DFT results

crystal; symmetry; system; functional; remark; result; measured
cubic RbKMg2F6; Fm-3m, No. 225; -; PW91; doubtful; directionally averaged hole effective mass (harmonic mean) 2.512 m0; -
MnRuAs; P-62m; at 3 GPa; PBEsol; -; "lattice parameter a 6.412 Å; c 3.547 Å; mass per unit volume 9.111 g/cm3; mean nearest-neighbour (NN) spacing 2.478 Å; minimum first-shell coordination distance d_min of Ru 2.416 Å; maximum first-shell bond length around ruthenium 2.424 Å"; MnRuAs (P-62m) at ambient pressure: a = 6.518, c = 3.619 Å